Computed values

Crystal; Symmetry; System; Method; Remark; Result; experiment
Ba4HfO6; R-3c; -; HSE06 hybrid DFT; -; lattice thermal conductivity in its best direction at 300 K by the Boltzmann equation in HSE06 2.61 W/(m K); -
Mo2O3; R-3c; temperature: 300; HSE06 hybrid DFT; without scattering by electrons; "lattice thermal conductivity in its best direction at 300 K by the Boltzmann equation in HSE06 59.28 W/(m K); mean lattice thermal conductivity with one isotope of each element at 300 K by the Boltzmann equation in HSE06 54.75 W/(m K); lattice thermal conductivity along a at 300 K by the Boltzmann equation in HSE06 42.82 W/(m K); lattice thermal conductivity along b at 300 K by the Boltzmann equation in HSE06 42.82 W/(m K); lattice thermal conductivity along c at 300 K by the Boltzmann equation in HSE06 59.28 W/(m K)"; -
Ag2S4SnZn; I-42m; -; HSE06 hybrid DFT; -; "lattice thermal conductivity in its best direction at 300 K by the Boltzmann equation in HSE06 2.30 W/(m K); rise in the lattice thermal conductivity in HSE06 at 300 K with one isotope of each element 0.86 %"; -
CoTi2O5; Cmcm; temperature: 300; HSE06 hybrid DFT; without scattering by spins; "lattice thermal conductivity in its best direction at 300 K by the Boltzmann equation in HSE06 8.93 W/(m K); mean lattice thermal conductivity with one isotope of each element at 300 K by the Boltzmann equation in HSE06 8.16 W/(m K); lattice thermal conductivity along a at 300 K by the Boltzmann equation in HSE06 8.93 W/(m K); lattice thermal conductivity along b at 300 K by the Boltzmann equation in HSE06 7.83 W/(m K); lattice thermal conductivity along c at 300 K by the Boltzmann equation in HSE06 7.68 W/(m K)"; thermal conductivity = 3.045 W/(m K) (polycrystal, 295 K, transient plane source)
In3Ru; P4_2/mnm; -; HSE06 hybrid DFT; -; lattice thermal conductivity in its best direction at 300 K by the Boltzmann equation in HSE06 4.54 W/(m K); -
Mg5N4Zn; Pmmn; -; HSE06 hybrid DFT; -; lattice thermal conductivity in its best direction at 300 K by the Boltzmann equation in HSE06 7.99 W/(m K); -
Mg3SeS2; P-3m1; temperature: 300, grain: 20; HSE06 hybrid DFT; -; "lattice thermal conductivity in its best direction at 300 K by the Boltzmann equation in HSE06 5.36 W/(m K); mean lattice thermal conductivity with one isotope of each element at 300 K by the Boltzmann equation in HSE06 5.27 W/(m K); share of the heat-carrying phonons' scattering that is by four-phonon collisions at 300 K by the Boltzmann equation in HSE06 11.9 %; free path beyond which half of the heat is carried at 300 K by the Boltzmann equation in HSE06 12.3 nm; lattice thermal conductivity along a at 300 K by the Boltzmann equation in HSE06 5.36 W/(m K); lattice thermal conductivity along b at 300 K by the Boltzmann equation in HSE06 5.36 W/(m K)"; -
CuKSe3Zr; Cmcm; -; HSE06 hybrid DFT; -; lattice thermal conductivity in its best direction at 300 K by the Boltzmann equation in HSE06 1.96 W/(m K); -
ZnBeTe2; P-4m2; temperature: 300; HSE06 hybrid DFT; -; "lattice thermal conductivity in its best direction at 300 K by the Boltzmann equation in HSE06 21.60 W/(m K); mean lattice thermal conductivity with one isotope of each element at 300 K by the Boltzmann equation in HSE06 22.34 W/(m K); share of the heat-carrying phonons' scattering that is by four-phonon collisions at 300 K by the Boltzmann equation in HSE06 11.0 %; free path beyond which half of the heat is carried at 300 K by the Boltzmann equation in HSE06 113.5 nm; lattice thermal conductivity along a at 300 K by the Boltzmann equation in HSE06 21.60 W/(m K); lattice thermal conductivity along b at 300 K by the Boltzmann equation in HSE06 21.60 W/(m K)"; -
TiSn2O6; P42/mnm; -; HSE06 hybrid DFT; -; lattice thermal conductivity in its best direction at 300 K by the Boltzmann equation in HSE06 20.95 W/(m K); -
MgPdTe; F-43m; temperature: 300; HSE06 hybrid DFT; "without scattering by electrons; metallic, and in good metals electrons carry most of the heat; the lattice part leaves out scattering by electrons, so may be too high"; "lattice thermal conductivity in its best direction at 300 K by the Boltzmann equation in HSE06 4.89 W/(m K); mean lattice thermal conductivity with one isotope of each element at 300 K by the Boltzmann equation in HSE06 4.96 W/(m K); lattice thermal conductivity along a at 300 K by the Boltzmann equation in HSE06 4.89 W/(m K); lattice thermal conductivity along b at 300 K by the Boltzmann equation in HSE06 4.89 W/(m K); lattice thermal conductivity along c at 300 K by the Boltzmann equation in HSE06 4.89 W/(m K)"; -
InNbO4; P2/c; -; HSE06 hybrid DFT; -; lattice thermal conductivity in its best direction at 300 K by the Boltzmann equation in HSE06 11.74 W/(m K); -
kesterite Ag2GeS4Zn; I-4; -; HSE06 hybrid DFT; -; lattice thermal conductivity in its best direction at 300 K by the Boltzmann equation in HSE06 1.16 W/(m K); -
O3PtSr; Cmcm; temperature: 300; HSE06 hybrid DFT; -; "lattice thermal conductivity in its best direction at 300 K by the Boltzmann equation in HSE06 51.40 W/(m K); mean lattice thermal conductivity with one isotope of each element at 300 K by the Boltzmann equation in HSE06 29.49 W/(m K); share of the heat-carrying phonons' scattering that is by four-phonon collisions at 300 K by the Boltzmann equation in HSE06 5.0 %; free path beyond which half of the heat is carried at 300 K by the Boltzmann equation in HSE06 53.8 nm; lattice thermal conductivity along a at 300 K by the Boltzmann equation in HSE06 51.40 W/(m K); lattice thermal conductivity along b at 300 K by the Boltzmann equation in HSE06 12.78 W/(m K)"; -
As3Be2PSi2; C2; -; HSE06 hybrid DFT; -; lattice thermal conductivity in its best direction at 300 K by the Boltzmann equation in HSE06 102.13 W/(m K); -
SnAsN3; P21; -; HSE06 hybrid DFT; -; "lattice thermal conductivity in its best direction at 300 K by the Boltzmann equation in HSE06 12.12 W/(m K); rise in the lattice thermal conductivity in HSE06 at 300 K with one isotope of each element 1.1 %"; -
AgInSSe; I2_12_12_1; -; HSE06 hybrid DFT; -; lattice thermal conductivity in its best direction at 300 K by the Boltzmann equation in HSE06 1.48 W/(m K); -
Hg4MgTe5; I-4; temperature: 300, grain: 20; HSE06 hybrid DFT; -; "lattice thermal conductivity in its best direction at 300 K by the Boltzmann equation in HSE06 1.10 W/(m K); mean lattice thermal conductivity with one isotope of each element at 300 K by the Boltzmann equation in HSE06 1.10 W/(m K); share of the heat-carrying phonons' scattering that is by four-phonon collisions at 300 K by the Boltzmann equation in HSE06 29.5 %; free path beyond which half of the heat is carried at 300 K by the Boltzmann equation in HSE06 198.1 nm; lattice thermal conductivity along a at 300 K by the Boltzmann equation in HSE06 1.10 W/(m K); lattice thermal conductivity along b at 300 K by the Boltzmann equation in HSE06 1.10 W/(m K)"; -
CaGe2O5; Pbam; -; HSE06 hybrid DFT; -; lattice thermal conductivity in its best direction at 300 K by the Boltzmann equation in HSE06 10.90 W/(m K); -
chalcopyrite CuGaTe2; I-42d; temperature: 300; HSE06 hybrid DFT; -; "lattice thermal conductivity in its best direction at 300 K by the Boltzmann equation in HSE06 10.25 W/(m K); mean lattice thermal conductivity with one isotope of each element at 300 K by the Boltzmann equation in HSE06 10.10 W/(m K); share of the heat-carrying phonons' scattering that is by four-phonon collisions at 300 K by the Boltzmann equation in HSE06 15.3 %; free path beyond which half of the heat is carried at 300 K by the Boltzmann equation in HSE06 160.6 nm; lattice thermal conductivity along a at 300 K by the Boltzmann equation in HSE06 9.76 W/(m K); lattice thermal conductivity along b at 300 K by the Boltzmann equation in HSE06 9.76 W/(m K)"; thermal conductivity = 8 W/(m K) (polycrystal, 295 K, laser flash with Dulong-Petit heat capacity)
Al2PSb; I-42d; -; HSE06 hybrid DFT; -; lattice thermal conductivity in its best direction at 300 K by the Boltzmann equation in HSE06 32.76 W/(m K); -
YMoN3; C2/c; -; HSE06 hybrid DFT; -; lattice thermal conductivity in its best direction at 300 K by the Boltzmann equation in HSE06 9.79 W/(m K); -
Er4O4S3; Amm2; temperature: 300; HSE06 hybrid DFT; -; "lattice thermal conductivity in its best direction at 300 K by the Boltzmann equation in HSE06 9.09 W/(m K); mean lattice thermal conductivity with one isotope of each element at 300 K by the Boltzmann equation in HSE06 6.56 W/(m K); share of the heat-carrying phonons' scattering that is by four-phonon collisions at 300 K by the Boltzmann equation in HSE06 5.9 %; free path beyond which half of the heat is carried at 300 K by the Boltzmann equation in HSE06 24.2 nm; lattice thermal conductivity along a at 300 K by the Boltzmann equation in HSE06 7.27 W/(m K); lattice thermal conductivity along b at 300 K by the Boltzmann equation in HSE06 9.09 W/(m K)"; -
AgPRbS3; C2/m; -; HSE06 hybrid DFT; -; lattice thermal conductivity in its best direction at 300 K by the Boltzmann equation in HSE06 0.77 W/(m K); -
B2MgO6Zr; R-3; temperature: 300; HSE06 hybrid DFT; -; "lattice thermal conductivity in its best direction at 300 K by the Boltzmann equation in HSE06 9.56 W/(m K); mean lattice thermal conductivity with one isotope of each element at 300 K by the Boltzmann equation in HSE06 8.99 W/(m K); share of the heat-carrying phonons' scattering that is by four-phonon collisions at 300 K by the Boltzmann equation in HSE06 4.5 %; free path beyond which half of the heat is carried at 300 K by the Boltzmann equation in HSE06 28.4 nm; lattice thermal conductivity along a at 300 K by the Boltzmann equation in HSE06 9.56 W/(m K); lattice thermal conductivity along b at 300 K by the Boltzmann equation in HSE06 9.56 W/(m K)"; -
LuMoO4; P-1; temperature: 300; HSE06 hybrid DFT; -; "lattice thermal conductivity in its best direction at 300 K by the Boltzmann equation in HSE06 8.31 W/(m K); mean lattice thermal conductivity with one isotope of each element at 300 K by the Boltzmann equation in HSE06 7.08 W/(m K); share of the heat-carrying phonons' scattering that is by four-phonon collisions at 300 K by the Boltzmann equation in HSE06 3.7 %; free path beyond which half of the heat is carried at 300 K by the Boltzmann equation in HSE06 39.4 nm; lattice thermal conductivity along a at 300 K by the Boltzmann equation in HSE06 7.39 W/(m K); lattice thermal conductivity along b at 300 K by the Boltzmann equation in HSE06 7.38 W/(m K)"; -
P4Ru; C222_1; temperature: 300; HSE06 hybrid DFT; -; "lattice thermal conductivity in its best direction at 300 K by the Boltzmann equation in HSE06 42.19 W/(m K); mean lattice thermal conductivity with one isotope of each element at 300 K by the Boltzmann equation in HSE06 38.32 W/(m K); share of the heat-carrying phonons' scattering that is by four-phonon collisions at 300 K by the Boltzmann equation in HSE06 1.6 %; free path beyond which half of the heat is carried at 300 K by the Boltzmann equation in HSE06 122.6 nm; lattice thermal conductivity along a at 300 K by the Boltzmann equation in HSE06 42.19 W/(m K); lattice thermal conductivity along b at 300 K by the Boltzmann equation in HSE06 37.00 W/(m K)"; -
Zn3V2O8; Cmce; temperature: 300; HSE06 hybrid DFT; -; "lattice thermal conductivity in its best direction at 300 K by the Boltzmann equation in HSE06 2.82 W/(m K); mean lattice thermal conductivity with one isotope of each element at 300 K by the Boltzmann equation in HSE06 2.42 W/(m K); share of the heat-carrying phonons' scattering that is by four-phonon collisions at 300 K by the Boltzmann equation in HSE06 11.7 %; free path beyond which half of the heat is carried at 300 K by the Boltzmann equation in HSE06 19.5 nm; lattice thermal conductivity along a at 300 K by the Boltzmann equation in HSE06 2.07 W/(m K); lattice thermal conductivity along b at 300 K by the Boltzmann equation in HSE06 2.34 W/(m K)"; -
CuLiO; I4/mmm; temperature: 300; HSE06 hybrid DFT; -; "lattice thermal conductivity in its best direction at 300 K by the Boltzmann equation in HSE06 7.57 W/(m K); mean lattice thermal conductivity with one isotope of each element at 300 K by the Boltzmann equation in HSE06 7.15 W/(m K); share of the heat-carrying phonons' scattering that is by four-phonon collisions at 300 K by the Boltzmann equation in HSE06 11.1 %; free path beyond which half of the heat is carried at 300 K by the Boltzmann equation in HSE06 45.3 nm; lattice thermal conductivity along a at 300 K by the Boltzmann equation in HSE06 7.57 W/(m K); lattice thermal conductivity along b at 300 K by the Boltzmann equation in HSE06 7.57 W/(m K)"; -
Ni3(AsO4)2; Cmce; temperature: 300; HSE06 hybrid DFT; without scattering by spins; "lattice thermal conductivity in its best direction at 300 K by the Boltzmann equation in HSE06 14.63 W/(m K); mean lattice thermal conductivity with one isotope of each element at 300 K by the Boltzmann equation in HSE06 12.85 W/(m K); lattice thermal conductivity along a at 300 K by the Boltzmann equation in HSE06 12.62 W/(m K); lattice thermal conductivity along b at 300 K by the Boltzmann equation in HSE06 10.96 W/(m K); lattice thermal conductivity along c at 300 K by the Boltzmann equation in HSE06 14.63 W/(m K)"; -
O7Sc2Ti2; C2/m; temperature: 300; HSE06 hybrid DFT; -; "lattice thermal conductivity in its best direction at 300 K by the Boltzmann equation in HSE06 8.52 W/(m K); mean lattice thermal conductivity with one isotope of each element at 300 K by the Boltzmann equation in HSE06 7.90 W/(m K); share of the heat-carrying phonons' scattering that is by four-phonon collisions at 300 K by the Boltzmann equation in HSE06 10.8 %; free path beyond which half of the heat is carried at 300 K by the Boltzmann equation in HSE06 43.7 nm; lattice thermal conductivity along a at 300 K by the Boltzmann equation in HSE06 8.52 W/(m K); lattice thermal conductivity along b at 300 K by the Boltzmann equation in HSE06 7.47 W/(m K)"; -
CuInSiS4; I-4; temperature: 300; HSE06 hybrid DFT; -; "lattice thermal conductivity in its best direction at 300 K by the Boltzmann equation in HSE06 9.08 W/(m K); mean lattice thermal conductivity with one isotope of each element at 300 K by the Boltzmann equation in HSE06 7.46 W/(m K); share of the heat-carrying phonons' scattering that is by four-phonon collisions at 300 K by the Boltzmann equation in HSE06 17.9 %; free path beyond which half of the heat is carried at 300 K by the Boltzmann equation in HSE06 158.9 nm; lattice thermal conductivity along a at 300 K by the Boltzmann equation in HSE06 6.59 W/(m K); lattice thermal conductivity along b at 300 K by the Boltzmann equation in HSE06 6.59 W/(m K)"; -